formula, space group, case, functional, remark, result, expt.
ordered K₂Te₀.₇₅Se₀.₂₅, "Pm3̄m, no. 221", -, GGA-PBE, -, Poisson's ratio (Hill average) 0.278; longitudinal speed of sound in a polycrystal 3.102 km/s; transverse speed of sound in a polycrystal 1.721 km/s; elastic Debye temperature 160.9 K, -
rock salt baria, "Fm3̄m, no. 225", -, GGA-PBEsol, without LO-TO splitting, top optical phonon 95 cm-1, highest zone-centre phonon 146 cm⁻¹ (infrared TO mode)
Y₂CdSe₄, "P3m1, no. 156", -, LDA, -, theoretical band gap 0.22 eV, -
CsRbSnBr₆, "F4̄3m, no. 216", -, r²SCAN+D3(BJ), -, mean electron mass 0.36 m_e, -
3C-gallium monophosphide, -, (110)-plane biaxial strain: -1%, PW91, -, lowest optical phonon at the zone centre (negative if imaginary) 356.9 cm⁻¹, -
NbSnS₂, "P6₃/mmc, no. 194", at 1.5 GPa, r²SCAN, -, volume 20.6 Å³/atom, NbSnS2 (P63/mmc) at ambient pressure: volume 20.78 Å³/atom (diffraction)
Al3As2P, P3m1, -, LDA, -, theoretical smallest direct gap 2.133 eV, -
Cu2Co2N, P4/mmm, -, PET-OMat-S (machine-learned potential), -, bulk modulus 171 GPa, -
PbGeAs2, R3m, -, revTPSS, -, density of states within about 0.2 eV of the Fermi level 0.146 states/eV per atom, -
Pb₂CGe, "R3m, no. 160", -, PBE+SOC, doubtful: it includes the strain energy of another functional's geometry, energy of formation 1.05 eV/atom, -
TiMoSi₂, "Pmm2, no. 25", -, MACE-MPA-0 (machine-learned potential), doubtful: it relaxed to a cell whose proportions differ from the given one's by over 8%, energy of formation -0.35 eV/atom, -
ordered Si₀.₅Sn₀.₅, "R3m, no. 160", (0001)-plane biaxial strain: -2%, SCAN, -, theoretical band gap 0.58 eV, -